First-principles data

formula; symmetry; theory; formation energy [eV per atom]; experimental value
RbTaO3; C2/m; r2SCAN; -2.77; -
Cd3PI3; Pm; r2SCAN; -0.55; -
HfW2O8 (hafnium tungstate); P2/c; r2SCANh; -2.65; -
Ba3Tc3As2O12; P31m; r2SCAN; -2.04; -
Ca2LaNbO6; P21; r2SCAN; -3.38; -
Hg3S3Se; P-1; r2SCAN+rVV10; -0.13; -
Cs2YMn(CN)6; Fm-3m; r2SCAN; -0.52; -
SrBeAsF; P4/nmm; r2SCAN; -2.09; -
Ag2Ba2PdS4; C2/m; r2SCAN+rVV10; -1.12; -
BBeCu2S4; I-4; PBE; -0.49; -
ScSBr; Pmmn; PBE; -1.87; -
Be2BPN4; I-4; r2SCAN; -1.19; -
BIr5Sc2Si2; P4/mbm; r2SCAN; -0.67; -
MgSiF6 (magnesium fluorosilicate); P21/c; r2SCAN; -3.61; -
BaSF; Cmce; r2SCAN+rVV10; -2.95; -
ZrPt; Pm-3m; PBE; -0.92; ZrPt (Cmcm): formation enthalpy -190 kJ/mol
U2B2N; R-3m; r2SCAN; -0.90; -
Bi7Mg3; R-3m; r2SCAN+rVV10; -0.10; -
Mn7O9Pb2; Immm; r2SCAN+U; -1.76; -
rhombohedral perovskite mercury titanate; R-3c; PBE; -1.84; -
K2O2Zn; Ibam; r2SCAN; -1.48; -
CuLiMnSe2; P2/m; r2SCAN; -0.84; -
half-Heusler ErNiSb; -; r2SCAN+rVV10; -1.01; -
auricupride (AuCu3); -; r2SCAN; -0.04; formation enthalpy -0.074 eV/atom (320 K)